We ran HSE06 on IrGe (iridium germanide) (#62) and found that its E_f is -0.4 eV per atom. Measurements on it find a formation enthalpy of -0.3431 eV/atom (direct synthesis calorimetry).
We ran PBE on Zn2MoO4(TeO3) (P21) and found that its E_f is -1.6 eV per atom.
When CsAg5Te3 (cesium silver telluride) (#136) is calculated with r2SCAN+D3, the E_f is -0.3 eV per atom.
We ran r2SCAN+D4 on BaTi5O11 (barium titanium oxide) (#14) and found that its E_f is -3.4 eV per atom.
When rutile CrO2 is calculated with MS2, the E_f is -2.1 eV per atom. Experimentally, it has a formation enthalpy of -143 kcal/mol.
When BeI2 (I41/acd) is calculated with r2SCAN, corrected for spin-orbit coupling, the E_f is -0.6 eV per atom. As measured, BeI2 (phase not stated) has a formation enthalpy of -192.5 kJ/mol, or -0.665 eV/atom (298.15 K).
When rock salt TaC is calculated with B3LYP, the E_f is -0.6 eV per atom. When TaC (Fm-3m) is measured, the formation enthalpy is -34 kcal/mol, or -0.737 eV/atom (298 K).
We ran optB86b-vdW on tetragonal CsO2 and found that its E_f is -1.0 eV per atom. Experiment gives CsO2 (I4/mmm) a formation enthalpy of -286 kJ/mol (298 K, Kubaschewski thermochemical tables).
We ran PBE on LaSbS2Br2 (P21/c) and found that its E_f is -1.3 eV per atom.
When CdCl2-type NiCl2 is calculated with PET-OMat (a learned potential that was trained on PBE), at its own relaxed structure and not DFT's, the E_f is -0.6 eV per atom. As measured, it has a formation enthalpy of -75 kcal/mol (298 K).
When CdMoTeO6 (P-421m) is calculated with PBE, the E_f is -1.5 eV per atom.
We ran revPBE on Cs2ZnGe3S8 (#14) (remark: it relaxed far from the starting structure) and found that its E_f is -0.7 eV per atom.
When Ba2BiFeS5 (Pnma) is calculated with r2SCAN+D3, the E_f is -1.5 eV per atom.
We ran PET-MAD (a learned potential that was trained on r2SCAN), at its own relaxed structure and not DFT's on rock-salt ThN (Fm-3m) and found that its E_f is -1.8 eV per atom. Experiment gives it a formation enthalpy of -391.2 kJ/mol, or -2.027 eV/atom (298 K).
We ran MS2 on D022 VAl3 (I4/mmm) and found that its E_f is -0.3 eV per atom. In the lab, it shows a formation enthalpy of -0.288 eV per atom (at 298 K, by calorimetry).
We ran r2SCAN-L on 1T-GeI2 and found that its E_f is -0.3 eV per atom. Measurements on it find a formation enthalpy of -77.83 kJ/mol (powder, 298 K, solution calorimetry).
When hexagonal LiIO3 is calculated with r2SCAN+rVV10, corrected for spin-orbit coupling, the E_f is -1.0 eV per atom. As measured, it has a formation enthalpy of -1.0434 eV/atom (298 K).
When YbAs (ytterbium arsenide) (#225) is calculated with r2SCANh, the E_f is -1.3 eV per atom. In experiments on YbAs (Fm-3m), the formation enthalpy is -61.8 kcal/mol (NaCl structure).
When pyrochlore Nd2Zr2O7 is calculated with PBEsol, the E_f is -3.5 eV per atom. In experiments on it, the formation enthalpy is -967.24 kcal/mol, or -3.8131 eV/atom (298 K).
When rock salt CaO is calculated with PBEsol, the E_f is -3.0 eV per atom. In the lab, it shows a formation enthalpy of -635.09 kJ/mol, or -3.2911 eV/atom.
We ran BEEF-vdW, with its ensemble's spread on Cr7C3 (chromium carbide) (#62) and found that its E_f is -0.1 eV per atom. Experimentally, Cr7C3 (Pnma) has a formation enthalpy of -149.2 kJ/mol (298 K, adiabatic oxygen combustion calorimetry).
When B1 SrS is calculated with MS2, the E_f is -2.3 eV per atom. As measured, SrS (Fm-3m) has a formation enthalpy of -472.4 kJ/mol (298 K).
We ran BEEF-vdW on osbornite (TiN) and found that its E_f is -1.6 eV per atom. When it is measured, the formation enthalpy is -338 kJ/mol (rock-salt (B1), 293 K).
When PbB4O7 (Pmn21) is calculated with r²SCAN, the E_f is -2.4 eV per atom. In experiments on it, the formation enthalpy is -2858 kJ/mol (298 K).
We ran SCAN on C15 LaRu2 (#227) and found that its E_f is -0.1 eV per atom.
When Fe2Mo3O8 (iron molybdenum oxide) (#186) is calculated with PBEsol, the E_f is -1.7 eV per atom.
We ran r²SCAN on the Zr-Co compound Zr2Co (#140) and found that its E_f is -0.2 eV per atom. Experimentally, Zr2Co (I4/mcm) has a formation enthalpy of -79.19 kJ/mol (298 K, direct synthesis calorimetry).
We ran vdW-DF-cx on CeB6 (cerium boride) (#221) and found that its E_f is -0.5 eV per atom. When it is measured, the formation enthalpy is -81 kcal/mol (298 K).
When spinel Sn3N4 (#227) is calculated with BLYP, the E_f is 0.5 eV per atom.
When LiCa3OsO6 (lithium calcium osmium oxide) (#167) is calculated with r2SCANh, the E_f is -2.5 eV per atom.
We ran revPBE+D3 on TbB2 (terbium boride) (#191) and found that its E_f is -0.6 eV per atom.
We ran PBEsol on zinc blende ZnS and found that its E_f is -0.8 eV per atom. Measurements on it find a formation enthalpy of -206.1 kJ/mol.